monoclinic PdSeO4 [C2/c, no. 15], +1.2% [100] uniaxial strain / DFT-PBEsol / εs 6.3
monoclinic Hf2ZrS2Se4 [C2/m, no. 12], -2% (001) biaxial strain / PET-OMat-S+D3(BJ) (machine-learned potential) / softest optical mode frequency at q = 0 (negative if unstable) 57.56 cm-1
tetragonal Co4Si [I4/m, no. 87], -0.5% [001] uniaxial strain / DFT (r2SCAN) / net magnetization 1.28 Bohr magnetons per atom
rhombohedral Sb4Al4NAs7 [R3m, no. 160] / hybrid DFT (HSE06) / theoretical E_gap 0.00 eV
rhombohedral SrIn2PbCl6 [R3, no. 146] / hybrid DFT (HSE06) / formation energy per atom -1.50 eV/atom
orthorhombic Ti2MnFePt4 [Cmmm, no. 65] / hybrid DFT (HSE06) / formation energy per atom -0.93 eV/atom
trigonal NbBrCl [P3m1, no. 156] / DFT (LDA) (remark: doubtful: the cells may be in different spin or electronic states, so their differences needn't come from the stated change; without LO-TO splitting) / ω_max(Γ) 310 cm-1
WNbC2 [Amm2] / DFT-PBEsol / theoretical E_gap 0.00 eV
trigonal Ga2Al2N3As [P3m1, no. 156], +3% (0001) biaxial strain / DFT (r2SCAN) / average DOS within approximately ±0.2 eV of the Fermi level 0.076 states/eV per atom / E_strained − E_unstrained 18.36 meV per atom / average in-plane stress (tensile positive) 7.392 GPa
orthorhombic FrLiHgTeSe [C2221, no. 20] / DFT-PBEsol / electron effective mass 0.10 mₑ
orthorhombic Fr3CsPt2H4 [Amm2, no. 38], -1.5% (100) biaxial strain / DFT (r2SCAN) / softest optical mode frequency at q = 0 (negative if unstable) 19.43 cm-1
vacancy-ordered double perovskite Rb2SnCl6 [Fm-3m] / DFT-PBEsol / softest optical mode frequency at q = 0 (negative if unstable) 18.03 cm-1 / mean high-frequency relative permittivity 2.962 / directionally averaged long-wavelength refractive index 1.721 / optical anisotropy Δn (ne − no) 0.000; vs experimental value: refractive index 1.665 (powder, at 589 nm, grain immersion in white light)